We ran BEEF-vdW on Mg4PdAg2 in R-3m and found that its calculated energy band gap is 0.0 eV.
When Cs2CeBr6 in P-3m1 (at the lattice parameters of Cs2CeCl6) is calculated with PBEsol, the elastic stiffness coefficient c33 is 47.64 GPa, the elastic stiffness coefficient c44 is 10.73 GPa, the VRH Poisson's ratio is 0.318, the longitudinal wave velocity of the polycrystalline aggregate is 2.959 km s⁻¹, the transverse sound velocity vt of the polycrystalline aggregate is 1.528 km s⁻¹ and the ΘD (elastic) is 160.8 K.
We ran r2SCAN on Sr6SiGeO2 in P4/mmm and found that its compression modulus is 52 GPa.
We ran optB88-vdW on BaHOBr in P63mc and found that its compression modulus is 33 GPa.
When Mg2V2O7 in P-1 (+1.5% biaxial strain in the (001) plane) is calculated with HSE06, the calculated direct band gap is 4.509 eV, the strain energy per atom is 2.630 meV per atom and the mean in-plane stress σ∥ (positive = tensile) is 2.083 GPa.
We ran vdW-DF on FeBiO3 in Pm-3m (remark: not the ground state) and found that its highest spin magnetic moment among all atomic sites is 3.647 μ_B. When FeBiO3 (R3c) is measured, the ordered moment is 3.9 μB (for Fe, give or take 0.2, including the spin that spreads onto neighbouring oxygen, at 5 K, by inelastic neutron scattering, on a single crystal).
We ran r2SCAN on Al5MoRh4 in P4/mmm (at the lattice parameters of Ti5MoRh4) and found that its average distance from each atom to its closest neighbor is 2.672 angstrom and its mean distance between the Al site and its first-shell neighbors is 2.845 angstrom.
We ran r2SCAN on GdMn2Si2 in I4/mmm (-0.8% (001) biaxial strain) and found that its atomic volume is 16 Å3/atom.
When MgPb3S2SeTe in I4mm (+1.6% uniaxial strain along [110]) is calculated with r2SCAN, the atomic volume is 28 Å3/atom.
When Mn2SnSe4 in I-42m is calculated with PBEsol, the magnetic moment per atom is 0.0 μ_B/atom.
We ran r2SCAN-L on RuGaCl6 in R-3 (remark: doubtful: it includes the strain energy of another functional's geometry) and found that its E_form is -0.9 eV per atom.
When Hg2Be3Se3Te2 in Cm is calculated with SevenNet-0 (machine-learned potential), the atomic volume is 24 Å3/atom.
We ran PET-OMat-S (machine-learned potential) on MoPtGa in Cmmm (+2% uniaxial strain along [100]) and found that its strain energy per atom is 1.048 meV per atom and its uniaxial stress σ (positive in tension) is 1.253 GPa.
When Bi2GeN2O2 in P-3m1 is calculated with HSE06, the me* is 0.44 mₑ.
When BaSrTiRuO6 in F-43m (+4.5% uniaxial strain along [111], other dimensions held) is calculated with HSE06, the calculated energy band gap is 0.0 eV.
We ran r2SCAN on BaCrS2 in P4/nmm (+1.5% (001) biaxial strain) and found that its magnetic moment per atom is 1.0 μ_B/atom.